Simulation summary

Compound; Symmetry; System; Method; Remark; Volume [Å³/atom]; observed
tetragonal Si2CGe; P-4m2; -1.5% uniaxial strain along [100]; GGA-PBEsol; -; 14.9; -
monoclinic NiSc2S4; C2/m; -; rVV10; not the ground state; 19.5; -
tetragonal CaGe2Ir2; I4/mmm; -; r²SCAN; -; 18.5; -
hexagonal CrRh2; P63/mmc; +2% biaxial strain in the (11-20) plane; SCAN+rVV10; -; 13.2; -
orthorhombic Ca2RhCuGa; Imm2; at 0.5 GPa; HISS; -; 20.9; -
Ga4NP2As; R3m; at 6 GPa; TM; doubtful: the cell isn't fully relaxed; 17.4; -
tetragonal Sc2Al; I4/mmm; -; r²SCAN; -; 21.2; -
Na2LiPb; F-43m; -; r2SCAN+rVV10; -; 24.8; -
Sc2S2Te; Immm; +3% biaxial strain in the (100) plane; DFT-LDA; -; 24.3; -
Ti2VSi3; Amm2; -; PET-OMat-S (machine-learned potential); -; 14.1; -
orthorhombic MnIr2; Cmmm; +2.4% uniaxial strain along [010]; BEEF-vdW; -; 14.2; -
rhombohedral Pb4SnSe3Te2; R3m; -; GGA-PBEsol; -; 29.9; -
ZnTe; -; -; r²SCAN; -; 28.6; volume = 28.08 Å³/atom (diffraction)
Ga2Se2S; Cm; -; r2SCAN+D3(BJ)-ATM; -; 22.3; -
tetragonal ZnIn2Se4; P-42m; +2% biaxial strain in the (001) plane; HISS; -; 27.5; unstrained ZnIn2Se4 (I-4): volume = 26.60 Å³/atom (diffraction)
TlSeO3F; P21/m; -; HSE; -; 16.3; -